Computed values

According to LDA, a 2D sheet of NiO2 (space group P6_3mc) (thickness of 2 layers) has an electron affinity χ of 7.16 eV.
According to HISS, the (010) surface of double perovskite MgLa2IrO6 (11.2 Å thick film) (remark: doubtful: this k-mesh is coarse for a metal) has an electron affinity χ of 3.55 eV.
According to r2SCAN+rVV10, the (001) surface of Tl2CO3 (space group C2/m) (19.2 Å thick film) has an electron affinity χ of 2.76 eV.
At the HISS level, the (100) surface of SrTcO3 (space group C2/m) (12.2 Å thick film) shows an electron affinity χ of 2.53 eV.
At the r2SCAN+D3(BJ) level, the (110) surface of Lu2Ge2O7 (space group C2/m) (16.1 Å thick film) shows an electron affinity χ of 2.91 eV.
At the PBEsol level, the (10-10) surface of K2Pb2Ge2O7 (space group P-3) (15.0 Å thick film) shows an electron affinity χ of 2.29 eV.
According to sX-LDA, the (010) surface of SrMgH4 (space group Cmc2_1) (6.6 Å thick film) has an electron affinity χ of 2.33 eV.
According to r2SCAN+D3(BJ)-ATM, the (11-20) surface of YScCS (space group R3m) (3.6 Å film) has an electron affinity χ of 1.89 eV.
At the r2SCAN level, the (11-20) surface of In2Al2NP3 (space group P3m1) (3.8 Å film) shows an electron affinity χ of 3.42 eV.
According to SCAN+rVV10, the (100) surface of Cd2SeTe (space group P4/nmm) (8.3 Å film) has an electron affinity χ of 3.84 eV.
According to MVS, the (100) surface of CsKS (space group P4/nmm) (7.6 Å thick film) has an electron affinity χ of 0.54 eV.
According to HSE06, the (010) surface of CuHgSI (space group Pna2_1) (8.3 Å thick film) has an electron affinity χ of 3.86 eV.
According to HISS, the (100) surface of K2CdGeSe4 (space group I-42m) (11.9 Å film) has an electron affinity χ of 3.29 eV.
According to PBEsol, the (010) surface of Ge4S2SeTe (space group P2_1/m) (5.9 Å thick film) has an electron affinity χ of 4.18 eV.
At the r2SCAN+rVV10 level, the (010) surface of MgPb3S3Se (space group Cm) (8.2 Å thick film) shows an electron affinity χ of 3.21 eV.
According to HISS+SOC, a 2D sheet of SnTeS4 has an electron affinity χ of 4.97 eV.
At the HSE06 level, the (010) surface of K2SrCd2O4 (space group C2/m) (3.7 Å thick film) shows an electron affinity χ of 1.32 eV.
At the r2SCAN+rVV10 level, the (100) surface of CdHgOSe (space group Pca2_1) (10.0 Å thick film) shows an electron affinity χ of 5.02 eV.
At the LDA level, a 2D sheet of GaSF (space group Pnnm) (thickness of 2 layers) shows an electron affinity χ of 5.31 eV.
According to HISS, a 2D sheet of Mn2NiO8 (space group P-3) (thickness 1 layer) has an electron affinity χ of 6.96 eV.
At the HSE06 level, the (11-20) surface of Th2N2Se (space group P-3m1) (6.0 Å thick film) shows an electron affinity χ of 2.18 eV.
At the PBE0@PBE level, the (001) surface of rock-salt AgCl (space group Fm-3m) (13.6 Å film) shows an electron affinity χ of 3.78 eV. In the lab, AgCl (Fm-3m) shows an electron affinity of 3 eV.
At the SG4 level, the (10-10) surface of CdZn2S3 (space group P31m) (5.8 Å thick film) shows an electron affinity χ of 3.55 eV.
According to HSE12, the (100) surface of CuIn2PSe2 (space group I-4m2) (6.2 Å thick film) has an electron affinity χ of 4.52 eV.
At the r2SCAN+D3(BJ)-ATM level, the (100) surface of perovskite YGaO3 (space group Pnma) (8.3 Å thick film) shows an electron affinity χ of 3.17 eV.
According to LDA, the (110) surface of BiGaSe3 (space group P2_1/m) (13.9 Å thick film) has an electron affinity χ of 4.67 eV.
At the HSE06 level, the (001) surface of cubic BaSi2 (11.7 Å thick film) shows an electron affinity χ of 2.95 eV. In experiments on BaSi2 (Pnma), the electron affinity is 3.2 eV (film).
At the PBEsol level, a (100)-oriented film of BaZrN2 (about 10 Å thick, with strontium in place of the outermost barium) shows an electron affinity χ of 1.65 eV.
At the r2SCAN level, the (110) surface of Cs3CoH6 (space group Fm-3m) (9.3 Å film) shows an electron affinity χ of 1.30 eV.
According to PBEsol, the (100) surface of CdHg4S2Se3 (space group I-4m2) (6.4 Å film) has an electron affinity χ of 4.58 eV.
According to LDA, the (100) surface of ordered Ga0.4Al0.6Sb (space group I-4m2) (4.3 Å thick film) has an electron affinity χ of 3.96 eV.
According to HSE06, the (010) surface of Pb4SnS2Se3 (space group Cm) (6.4 Å film) has an electron affinity χ of 3.71 eV.